Computed values

At the HSE06 level, a (111)-oriented surface of Cu3Au-type Pt3In (slab thickness = 11.5 Å) shows a theoretical band gap of 0.00 eV. In experiments on bulk Pt3In (Cu3Au type, Pm-3m), the band gap is 0 eV (a metal, no gap). According to HSE06, a (110)-oriented surface of cubic Br6 Fr2 K1 Y1 (Fm-3m) (slab thickness = 8.2 Å) has a theoretical band gap of 5.08 eV. According to r2SCAN, Co2Pd3Ni (P3m1) has a theoretical band gap of 0.00 eV. According to HSEsol, a sheet of ZrPtSe4 (C2/m) (2 layers) has a theoretical band gap of 1.13 eV. At the r2SCAN+SOC level, the (10-10) surface of Mg2RuGa (P63/mmc) (11.2 Å film) shows a theoretical band gap of 0.00 eV. According to PBEsol, triclinic As3 B2 Ga2 Sb1 (P1) has a theoretical band gap of 0.00 eV. At the evGW@r2SCAN level, orthorhombic Al2 O5 Si1 (Cmcm) shows a theoretical band gap of 9.32 eV. When Al2 O5 Si1 (Pnma) is measured, the band gap is 9.1 eV (single crystal, XPS valence edge plus core-level electron energy loss onset). At the HSE06 level, triclinic Ca4 In2 Pd1 Pt3 (P1) shows a theoretical band gap of 0.00 eV. According to LDA, orthorhombic Cr1 In1 S3 (Cmc21) has a theoretical band gap of 0.67 eV. According to HSE06, monoclinic Al3 As2 B1 P2 (Cm) has a theoretical band gap of 1.69 eV. According to HSE06, rhombohedral Hf3 N4 (R-3m) has a theoretical band gap of 2.03 eV. In experiments on Hf3 N4 (cubic Th3P4 type, I-43d), the band gap is 1.8 eV (nearly direct; spectroscopy combined with theory, soft X-ray spectroscopy). At the r2SCAN level, a (010)-oriented surface of monoclinic O4 Sc1 Y1 (Cm) (slab thickness = 5.3 Å) shows a theoretical band gap of 2.89 eV. At the HISS level, a (11-20)-oriented surface of trigonal Ca1 Sn2 Te3 (P-3m1) (slab thickness = 6.7 Å) shows a theoretical band gap of 0.58 eV. According to r2SCAN+SOC, tetragonal Al2 Cu1 Pt3 (P4/mmm) has a theoretical band gap of 0.00 eV. According to HISS, Fe5Ag3PtNi (Pmm2) has a theoretical band gap of 0.00 eV. At the PBEsol level, a (110)-oriented surface of cubic Mo1 Nb1 W2 (Fm-3m) (slab thickness = 9.0 Å) shows a theoretical band gap of 0.00 eV. At the HSE06 level, a (110) film of WRu3Al2 (about 8 Å thick ({110} on the underlying cubic axes)) shows a theoretical band gap of 0.00 eV. According to HISS, a (010)-oriented surface of triclinic Br10 Ni1 Y6 (P-1) (slab thickness = 8.1 Å) has a theoretical band gap of 1.31 eV. According to WC, a (100)-oriented surface of tetragonal Ge1 K2 Mg1 S4 (I-42m) (slab thickness = 11.4 Å) has a theoretical band gap of 2.83 eV. According to HSE03, Ti4AuInC2 (P-6m2) has a theoretical band gap of 0.00 eV. At the r2SCAN+rVV10 level, the (11-20) surface of TaNiSi (R-3m) (3.9 Å film) shows a theoretical band gap of 0.00 eV. According to PBEsol, rutile TiO2 (P42/mnm) has a theoretical band gap of 1.86 eV. Experimentally, it has a band gap of 3.02 eV (rutile, direct). At the HSE06 level, the (100) surface of LaCu2GaGe (P4/nmm) (6.3 Å film) shows a theoretical band gap of 0.00 eV. At the HSE06 level, Mg2Sc2RhAg3 (I4/mmm) shows a theoretical band gap of 0.00 eV.